## Nb5W4Al in P4/mmm
r2SCAN+SOC results
density of states within about 0.2 eV of the Fermi level: 0.468 states/eV per atom

## ordered Hf0.5Ti0.5S0.25Se1.75 in P3m1, #156, neutral S_Se (site 5 of 7), 36-atom cell, from the pure elements
PET-OMAD-S (machine-learned potential) results
remark: doubtful: it includes the strain energy of another functional's geometry
defect formation energy: -0.42 eV

## LaPdGe2 (lanthanum palladium germanide) in Cmcm, #63, (001)-oriented surface, 8.8 Å film
PET-MAD-S 1.6 (machine-learned potential) results
surface energy: 0.96 J/m²

## MoRh2Cu in I4/mmm
r2SCAN-L results
density of states within about 0.4 eV of the Fermi level: 0.631 states/eV per atom

## intermetallic RuFeIr3 in C2/m, #12
PET-OMat-S (machine-learned potential) results
remark: without LO-TO splitting
top optical phonon: 256 cm⁻¹

## U3Si in I4/mcm
LDA+SOC results
density of states within about 0.4 eV of the Fermi level: 2.171 states/eV per atom

## intermetallic ZrAuCu3Ni in R3m, #160
r²SCAN results
remark: doubtful: the average over energy may be far from the value at the Fermi level itself, and can even change the other way
density of states within about 0.4 eV of the Fermi level: 0.469 states/eV per atom

## α-V2O5, Mn_V, 25% Mn
GAM results
net spin moment of the cell: 2 μB
largest spin moment on one atom: 2.034 μB

## InGeI3 in Cmcm, #63
B3PW91 results
computed widest gap near the Fermi level: 2.744 eV
computed gap between filled and empty levels: 2.744 eV

## InSnSe3 (indium tin selenide) in P-1, #2, neutral V_Se (next to 2 In and 1 Sn), 30-atom cell
LDA results
remark: doubtful: the average over energy may be far from the value at the Fermi level itself, and can even change the other way
density of states within about 0.4 eV of the Fermi level: 0.191 states/eV per atom

## intermetallic Mg2Y3In in P-3m1, #164, (11-20)-oriented surface, 10.6 Å film
rev-vdW-DF2 results
remark: doubtful: it includes the strain energy of another functional's geometry
surface energy: 1.10 J/m²

## Ca3IrAl3Si2 (calcium iridium aluminum silicide) in P-62m, #189, (10-10)-oriented surface, 5.9 Å film
PBEsol results
density of states within about 0.2 eV of the Fermi level: 1.221 states/eV per atom

## TaW4MoN6 (tantalum tungsten molybdenum nitride) in P3m1, #156
HSE06 results
density of states within about 0.4 eV of the Fermi level: 0.546 states/eV per atom

## intermetallic Ru2Co3 in C2/m, #12, (100)-oriented surface, 3.6 Å film
mBEEF results
work function: 4.68 eV

## Y3CTe in Cmcm
PBEsol results
energy of formation: -0.83 eV per atom

## CaPS3, neutral V_P in a sheet, 40-atom cell, from the pure elements
HSE06 results
remark: doubtful: it includes the strain energy of another functional's geometry
defect formation energy: 4.32 eV

## Rb2TcBr2I4 in C2/m, #12, (001)-oriented surface, 18.9 Å film
PBEsol results
density of states within about 0.2 eV of the Fermi level: 1.217 states/eV per atom

## RbCdBiCl6 (rubidium cadmium bismuth chloride) in P312, #149
PBEsol results
mean electron mass: 1.06 electron masses

## intermetallic HfZrCoNi in Amm2, #38, (110)-oriented surface, 5.0 Å film
PBEsol results
work function: 4.02 eV

## α-Co in P6_3/mmc, #194
HSE12s results
density of states within about 0.4 eV of the Fermi level: 0.506 states/eV per atom
spin polarisation near the Fermi level: -61.05 %
largest spin moment on one atom: 2.181 μB
experiment: ordered moment = 1.71 μB (powder, for Co)

## Y4AsSe3 in Pm-3m, Lu substituting for Y (next to 2 As and 4 Se), 1 in 16
rev-vdW-DF2 results
density of states within about 0.4 eV of the Fermi level: 0.435 states/eV per atom

## AgGaO2 (silver gallium oxide) in Pna2_1, #33, (100)-oriented surface, 5.5 Å film
PBEsol results
ionization potential: 5.83 eV

## intermetallic Mg6AuBi2 in P-62m, #189, neutral Au_Bi, 27-atom cell, from the pure elements
LDA results
remark: doubtful: it includes the strain energy of another functional's geometry
defect formation energy: 0.01 eV

## intermetallic Au5Ag2In3 in C2/c, #15, (001)-oriented surface, 10.3 Å film
r2SCAN+SOC results
computed band gap: 0.00 eV

## intermetallic Ir2PtNiAl4 in P4mm, #99, (110)-oriented surface, 10.4 Å film
r2SCAN+rVV10 results
surface energy: 2.10 J/m²

## intermetallic LaPdAg2In4 in R-3m, #166
r2SCAN+SOC results
density of states within about 0.2 eV of the Fermi level: 0.417 states/eV per atom

## Zr6Ru2PtSi6 (zirconium ruthenium platinum silicide) in Immm, #71
r²SCAN results
energy of formation: -1.00 eV per atom

## Ge2Te3 in R-3m, #166, nanosheet, 2 layers
r2SCAN+rVV10 results
remark: doubtful: two programs disagree under rev-vdW-DF2
height between the outermost atoms: 16.88 Å
mean spacing of the layers: 10.03 Å

## intermetallic Ag7In2Ga2Sn in Cmmm, #65, Cd_Ag (next to 8 Ag and 4 Sn), 1 in 14
LDA results
density of states within about 0.4 eV of the Fermi level: 0.314 states/eV per atom

## CaB2S4 in Cc, neutral S vacancy (site 2 of 4), 42-atom cell
HSE06 results
mean outward shift of the defect site's first shell of neighbours: -0.423 Å
largest shift of a host atom: 1.058 Å

## La2CrO6 in C2/c, (001) surface, 8.0 Å film
optB88-vdW results
electron affinity: 2.86 eV

## intermetallic SrCa2Al in P4mm, #99
SevenNet-0 (machine-learned potential) results
elastic constant C44: 10.33 GPa
Poisson's ratio (Hill average): 0.332
longitudinal speed of sound in a polycrystal: 3.695 km/s
transverse speed of sound in a polycrystal: 1.852 km/s
elastic Debye temperature: 185.2 K